Computed values

formula & space group & system & functional & remark & total magnetic moment per atom [μB/atom] & experiment \\
\hline
MnFeNi & Cm & +1.5% uniaxial strain along [010], other dimensions held & DFT (PBE) & - & 0.00 & - \\
As$_2$RuFeO$_6$ & R3m & - & vdW-DF-C09 & - & 0.53 & - \\
Hf$_2$ZrMoO$_8$ & P2 & - & DFT (PBE) & - & 0.17 & - \\
RhMn & P4/mmm & - & WC & not the ground state & 0.57 & - \\
TiCo2Al & P4/mmm & - & DFT (PBE) & - & 0.21 & TiCo2Al (Heusler): saturation moment per atom = 0.185 μB \\
PbBi$_2$V$_2$O$_9$ & Cmc2$_1$ & - & r2SCAN meta-GGA & - & 0.00 & - \\
Pb$_4$MnS$_2$Te$_3$ & C2/m & (001) biaxial strain, ε = +1% & DFT (PBEsol) & - & 0.50 & - \\
HfZrVSe$_6$ & P3m1 & - & DFT-LDA & - & 0.12 & - \\
NbMo$_2$CrN$_4$ & P2/m & (100) biaxial strain, ε = +1.5% & DFT (PBE) & - & 0.17 & - \\
SrMnC$_2$O$_6$ & R-3m & - & PBE+U & - & 0.00 & - \\
Ni$_9$Al$_2$Ge & P-3m1 & - & WC & - & 0.00 & - \\
body-centered cubic Ni & - & - & DFT-LDA & - & 0.00 & Ni (bcc, Im-3m): saturation moment per atom = 0.52 μB (film, grown on GaAs(100), thickness up to 3.5 nm) \\
Ba$_2$SrCr$_2$O$_6$ & I4/mmm & - & r2SCAN meta-GGA & - & 0.55 & - \\
MnFe2Pt2Pd7 & Pmm2 & on the lattice of MnFe2Pt2Ni7 & DFT (PBEsol) & - & 1.01 & - \\
Mo$_2$V$_2$S$_7$Se & P3m1 & - & r²SCAN+rVV10 & - & 0.16 & - \\
Lu$_3$Co$_6$Ni$_2$Ga & P6$_3$/mmc & - & DFT (PBE) & - & 0.57 & - \\
Cs$_2$Rb$_4$Co$_2$O$_5$ & P4$_2$/mnm & - & PBE+U & - & 0.00 & - \\
FeCoNi & P3m1 & - & DFT (PBEsol) & - & 1.67 & Fe0.3333Co0.3333Ni0.3333 (alloy, Fm-3m): saturation moment per atom = 1.7 μB (5 K, SQUID magnetometry) \\
K$_2$MgCoF$_6$ & P4/mmm & - & r2SCAN meta-GGA & - & 0.00 & - \\
Ba$_3$FeN$_3$ & P6$_3$/m & (0001) biaxial strain, ε = -4.5% & DFT-LDA & - & 0.00 & - \\
TiCo2Ni & P4/mmm & +1.6% biaxial strain in the (100) plane, other dimensions held & DFT-LDA & - & 0.38 & - \\
MnCoAl2 & P4/mmm & - & optB88-vdW & - & 0.36 & - \\
FeCo$_3$ & Pmm2 & - & DFT (PBE) & - & 1.85 & - \\
L11 CoPt & R-3m & uniaxially strained by -4.5% along [0001] & revTPSS & - & 1.09 & unstrained CoPt (tetragonal, P4/mmm): saturation moment per atom = 1.18 μB (low temperature) \\
FeCoGa$_2$ & P4/mmm & - & DFT (PBEsol) & - & 0.09 & - \\
tetragonal GdC$_2$ & - & - & DFT (PBEsol) & not the ground state & 2.30 & - \\
Mn$_2$AgAl & P4/mmm & opposite spins on successive (001) layers & DFT-LDA & - & 0.00 & - \\
ZrCrCN & R3m & under 5 GPa & DFT (PBE) & - & 0.58 & - \\
Ti$_2$CrN$_3$ & C2/c & - & r2SCAN meta-GGA & - & 0.33 & - \\
Fe2Co3Ni3 & P-4m2 & - & DFT (PBE) & - & 1.49 & - \\
Mn2P2S3Se3 & R3 & - & DFT-LDA & - & 0.00 & - \\
Mn3Fe3GaSi & R3m & +0.5% uniaxial strain along [0001] & DFT (PBE) & doubtful & 0.51 & - \\